Al2InGaNSb3 in Amm2 was studied in PET-MAD-S 1.6 (machine-learned potential), where its min. optical phonon freq. at Γ (imag. as negative) equals -216.8 1/cm. Within GGA-PBEsol, KCl in P63/mmc is found to have a min. optical phonon freq. at Γ (imag. as negative) of 59.46 1/cm. Within MACE-MPA-0 (machine-learned potential), CdRh2In in Fm-3m is found to have a min. optical phonon freq. at Γ (imag. as negative) of 135.9 1/cm. CaGeF6 in Fm-3m was studied in GGA-PBEsol, where its min. optical phonon freq. at Γ (imag. as negative) equals -28.07 1/cm, its average high-frequency dielectric constant equals 1.928, its n_avg (long-wavelength limit, mean over directions) equals 1.389 and its ne − no equals 0.000. Al3BP2As2 in Pmm2 was studied in LDA, where its min. optical phonon freq. at Γ (imag. as negative) equals 72.73 1/cm. Within optB88-vdW, CaPb2Br6 in R-3m is found to have a min. optical phonon freq. at Γ (imag. as negative) of 18.04 1/cm. Pb2FeNbO6 in P4/mmm was studied in GGA-PBEsol (remark: doubtful), where its min. optical phonon freq. at Γ (imag. as negative) equals -35.94 1/cm. Within MACE-MPA-0 (machine-learned potential), WNi2 in P6/mmm is found to have a min. optical phonon freq. at Γ (imag. as negative) of 104.5 1/cm. RhPtAs in F-43m was studied in GGA-PBEsol, where its min. optical phonon freq. at Γ (imag. as negative) equals 165.6 1/cm. Within r²SCAN, ordered Sn0.5Ge0.5 in Imm2 (+1.12% shear strain between [010] and [100]) is found to have a min. optical phonon freq. at Γ (imag. as negative) of 37.34 1/cm. Within GGA-PBEsol, orthorhombic LaScO3 in Pnma (+2.4% uniaxial strain along [010]) is found to have a min. optical phonon freq. at Γ (imag. as negative) of 90.39 1/cm, an average high-frequency dielectric constant of 5.067 and a n_avg (long-wavelength limit, mean over directions) of 2.251. Experiment gives LaScO3 (Pnma) a refractive index of 2.11 (film, ellipsometry at 400 nm). MgHg2Zn3Te6 in P3m1 was studied in r²SCAN, where its min. optical phonon freq. at Γ (imag. as negative) equals 16.88 1/cm. AgCu5 in Cmmm was studied in r²SCAN, where its min. optical phonon freq. at Γ (imag. as negative) equals 118.5 1/cm. Within PET-MAD-S 1.6 (machine-learned potential), NaTl2GaF6 in P-3m1 is found to have a min. optical phonon freq. at Γ (imag. as negative) of 39.06 1/cm. In5AlP6 in P3m1 was studied in PET-MAD-S 1.6 (machine-learned potential), where its min. optical phonon freq. at Γ (imag. as negative) equals 35.53 1/cm. Zr2N2O in C2/m was studied in PBEsol0, where its min. optical phonon freq. at Γ (imag. as negative) equals 136.3 1/cm. Within MACE-MPA-0 (machine-learned potential), ZrNbTiN3 in P6322 is found to have a min. optical phonon freq. at Γ (imag. as negative) of 129.0 1/cm. Within GGA-PBEsol, Ba2LaBiO6 in C2/m (-4.5% uniaxial strain along [010]) is found to have a min. optical phonon freq. at Γ (imag. as negative) of 31.17 1/cm. Zn2CuAl in Cmmm was studied in PET-OMat-S (machine-learned potential), where its min. optical phonon freq. at Γ (imag. as negative) equals 93.46 1/cm. CdYAuGa in F-43m was studied in PET-OMat-S (machine-learned potential), where its min. optical phonon freq. at Γ (imag. as negative) equals 80.90 1/cm. Within PET-OMAD-S (machine-learned potential), ordered Cd0.4Hg0.4Zn0.2S in R3m (-0.75% biaxial strain in the (0001) plane) is found to have a min. optical phonon freq. at Γ (imag. as negative) of 20.26 1/cm. Within PET-MAD-S 1.6 (machine-learned potential), Hg3ZnS4 in I-42m is found to have a min. optical phonon freq. at Γ (imag. as negative) of 24.14 1/cm. LiCaRuGa3 in R3m (+1.5% biaxial strain in the (0001) plane) was studied in GGA-PBEsol, where its min. optical phonon freq. at Γ (imag. as negative) equals 105.9 1/cm. RaAgSF in P4/nmm was studied in GGA-PBEsol, where its min. optical phonon freq. at Γ (imag. as negative) equals 47.16 1/cm. Within HISS, Al2STe2 in Imm2 is found to have a min. optical phonon freq. at Γ (imag. as negative) of 80.10 1/cm. Sr2HfS4 in Pbam was studied in GGA-PBEsol, where its min. optical phonon freq. at Γ (imag. as negative) equals 20.91 1/cm. Within r2SCAN+D3(BJ), BiSbSTeSe in Cm is found to have a min. optical phonon freq. at Γ (imag. as negative) of 11.45 1/cm. CuAl2-type Fe2B (at 16 GPa) was studied in HSE03, where its min. optical phonon freq. at Γ (imag. as negative) equals -170.3 1/cm. Within GGA-PBEsol, chalcopyrite BeSiN2 (+2% biaxial strain in the (110) plane) is found to have a min. optical phonon freq. at Γ (imag. as negative) of 427.6 1/cm, a κl,avg (300 K) of 134.3 W/(m K), an in-plane (⊥ c) lattice thermal conductivity at 300 K of 126.1 W/(m K), a phonon thermal conductivity along the c-axis at 300 K of 150.8 W/(m K) and a κl,avg (300 K, no isotope scattering) of 139.7 W/(m K). Within PET-OMat-S (machine-learned potential), Ca2ZnNAs in P21/m is found to have a min. optical phonon freq. at Γ (imag. as negative) of 69.32 1/cm, a κl,avg (300 K) of 3.041 W/(m K) and a κl,avg (300 K, no isotope scattering) of 3.067 W/(m K). W2P3 in P-6m2 was studied in HSE12s, where its min. optical phonon freq. at Γ (imag. as negative) equals 119.1 1/cm. MgCdPd3Si in R3m was studied in HSE, where its min. optical phonon freq. at Γ (imag. as negative) equals -41.36 1/cm.